DFT (r2SCAN) predicts that ThCoBi (F-43m) (temperature: 300) has a lattice thermal conductivity along c at 300 K by the Boltzmann equation in r2SCAN of 11.92 W/(m K).
As measured, TiO2 (I41/amd) has a thermal conductivity of 4.3 W/(m K) (film, 345 nm, along c, 295 K, time-domain thermoreflectance). DFT (r2SCAN) predicts that anatase TiO2 (I41/amd) (temperature: 300) has a lattice thermal conductivity along c at 300 K by the Boltzmann equation in r2SCAN of 5.79 W/(m K).
Measurements on HfO2 (monoclinic, P21/c) find a thermal conductivity of 1.14 W/(m K). DFT (r2SCAN) predicts that HfO2 (Pbca) (temperature: 300) has a lattice thermal conductivity along c at 300 K by the Boltzmann equation in r2SCAN of 10.80 W/(m K).
DFT (r2SCAN) gives NaLuF4 (P3) (temperature: 300) a lattice thermal conductivity along c at 300 K by the Boltzmann equation in r2SCAN of 2.65 W/(m K).
r²SCAN+rVV10 predicts that TlBiTe2 (R3m) (temperature: 300) has a lattice thermal conductivity along c at 300 K by the Boltzmann equation in r2SCAN of 0.65 W/(m K).
r²SCAN+rVV10 gives SrBeI4 (Pnma) (temperature: 300) a lattice thermal conductivity along c at 300 K by the Boltzmann equation in r2SCAN of 0.28 W/(m K).
DFT (r2SCAN) gives wurtzite MgSe (P63mc) (temperature: 300) a lattice thermal conductivity along c at 300 K by the Boltzmann equation in r2SCAN of 26.63 W/(m K).
DFT (r2SCAN) gives Mg2ZnF6 (Pnnm) (temperature: 300) a lattice thermal conductivity along c at 300 K by the Boltzmann equation in r2SCAN of 13.99 W/(m K).
r²SCAN+rVV10 gives Be4Si2CN4 (I-4m2) (temperature: 300) a lattice thermal conductivity along c at 300 K by the Boltzmann equation in r2SCAN of 13.71 W/(m K).
As measured, Be2C (Fm-3m) has a thermal conductivity of 21 W/(m K) (cubic, 293 K). r²SCAN+rVV10 gives Be2C (Fm-3m) (temperature: 300) a lattice thermal conductivity along c at 300 K by the Boltzmann equation in r2SCAN of 112.60 W/(m K).
r²SCAN+rVV10 predicts that PbPtS (P213) (temperature: 300) has a lattice thermal conductivity along c at 300 K by the Boltzmann equation in r2SCAN of 9.85 W/(m K).
r²SCAN+rVV10 gives HgCdTe2 (I-42d) (temperature: 300) a lattice thermal conductivity along c at 300 K by the Boltzmann equation in r2SCAN of 0.64 W/(m K).